When orthorhombic O8 Ti1 Zr3 (Pmm2, orthorhombic) is calculated with PBE, the volume per atom is 11.3 Å³ per atom. When trigonal Br4 In1 Na1 (P3m1, trigonal) (ε_[11-20] = -1.5%, uniaxial) is calculated with SevenNet-l3i5+D3(BJ) (machine-learned potential), the volume per atom is 27.7 Å³ per atom. Experimentally, unstrained Br4 In1 Na1 (P212121) has a volume of 32.80 Å³/atom (diffraction). We ran PBEsol on orthorhombic arsenic pentoxide (Fdd2, orthorhombic) (+2.4% isotropic strain within the (100) plane) and found that its volume per atom is 15.9 Å³ per atom. In the lab, unstrained As2O5 (P212121) shows a volume of 12.07 Å³/atom (diffraction). We ran PET-OMat-S (machine-learned potential) on tetragonal N4 Pb1 Si2 (I-42d, tetragonal) and found that its volume per atom is 12.1 Å³ per atom. We ran PBEsol on epsilon-tantalum nitride (P-62m, hexagonal) and found that its volume per atom is 11.2 Å³ per atom. Experiment gives it a volume of 11.34 Å³/atom (diffraction). When trigonal Mg6 S3 Se1 Te2 (P31m, trigonal) (+0.5% isotropic strain within the (0001) plane) is calculated with PET-OMAD-S (machine-learned potential), the volume per atom is 26.5 Å³ per atom. When orthorhombic O1 Sb2 (Cmce, orthorhombic) (at a pressure of 6 GPa) is calculated with PBEsol, the volume per atom is 20.2 Å³ per atom. We ran PET-OMat-S (machine-learned potential) on hexagonal Bi1 Cu4 In1 (P-6m2, hexagonal) and found that its volume per atom is 17.1 Å³ per atom.